Calculations on PuAl2 (Fd-3m) with HSE06 (remark: not the ground state) yield a volume of 20 Å³/atom.
With HSE06, we obtain for HfZrW4 (#216) a density of states within about 0.2 eV of the Fermi level of 0.316 states/eV per atom.
With PBEsol, we obtain for Ga2AlB2As5 (#8) (-1% (010) biaxial strain) (remark: doubtful: the gap is so narrow that the bands may be inverted) a mean electron effective mass of 0.36 m_e.
With MACE-MPA-0 (machine-learned potential), we obtain for Pt4Cu3AgPb8 (P-3m1) a volume of 23 Å³/atom.
Calculations on Mn3Ni (I4/mmm) with TM yield a computed band gap of 0.0 eV.
With PBEsol, we obtain for Ca3MgZn2N2As2 (#6) a volume of 18 Å³/atom.
With GLLB-SC, we obtain for Sb2S3 (#167) (at 1 GPa) a hole mass (harmonic mean over directions) of 0.811 m_e.
With r2SCAN+D3(BJ), we obtain for In2Ga2Sb3As (#6) a volume of 30 Å³/atom.
Calculations on MgAg2MnO4 (#10) with LDA yield a net magnetic moment of 0.4 μB/atom.
Experimentally, MgZn2O3 (alloy, P63mc) has a band gap of 3.99 eV (film, optical transmission). With HSE06@PBE, we obtain for MgZn2O3 (#119) a computed smallest direct gap of 3.246 eV.
Calculations on In5AlP5Sb (#25) (+1% uniaxial deformation along [100]) with GFN1-xTB (tight binding) yield an energy relative to the unstrained cell of 0.509 meV/atom and a uniaxial stress, positive in tension of 0.637 GPa.
With HSE06, we obtain for WAs2 (#12) a density of states within about 0.2 eV of the Fermi level of 0.259 states/eV per atom.
With TASK, we obtain for C6H2Cl2N2O (#19) (remark: doubtful) a mean electron effective mass of 5.37 m_e.
With LDA, we obtain for LaGeBi2 (#123) a shear modulus (Hill average) of 28.94 GPa, a Young's modulus (Hill average) of 75.85 GPa, an elastic constant C11 of 97.29 GPa, an elastic constant C12 of 56.08 GPa, an elastic constant C13 of 51.84 GPa and an elastic constant C33 of 87.50 GPa.
With r2SCAN, we obtain for Hf6MoCo5 (#71) a volume of 16 Å³/atom.
With PBEsol, we obtain for Cr3FeCo4 (#139) (remark: doubtful) a transverse speed of sound in a polycrystal of 4.111 km/s, an elastic Debye temperature of 622.7 K and a spin polarisation near the Fermi level of -0.32 %.
Calculations on Pt3Ag7 (#12) (+1.5% (001) biaxial strain) with HSE06 yield a density of states within about 0.2 eV of the Fermi level of 0.232 states/eV per atom.
Calculations on SrScIr2Ga2 (#164) with HSEsol yield a bulk modulus of 90 GPa.
With MACE-MPA-0 (machine-learned potential), we obtain for Co7Ga3 (#12) a bulk modulus of 191 GPa.
Calculations on HgWF6 (#148) with r2SCAN-L yield a computed smallest direct gap of 1.455 eV.
With PBEsol, we obtain for Fe2IrAl3 (P4/mmm) a formation energy of -0.6 eV/atom.
Calculations on YMn3Al3GaO12 (#148) (120° spin structure) with r2SCAN yield a computed smallest direct gap of 2.924 eV.
In experiments on YCuO2 (P63/mmc), a = 3.522, c = 11.42 Å (powder). With HSE06, we obtain for 2H delafossite YCuO2 a lattice constant a of 3.522 Å, a lattice constant c of 11.41 Å, a density of 4.999 g/cm³ and a mean distance to the nearest neighbour of 1.938 Å.
Calculations on a freestanding sheet of InSe (uniaxial strain of -0.8% parallel to the shortest primitive vector) with PBEsol+D3(BJ) yield an energy relative to the unstrained cell of 0.509 meV/atom and a uniaxial stress, positive in tension of -0.434 N/m.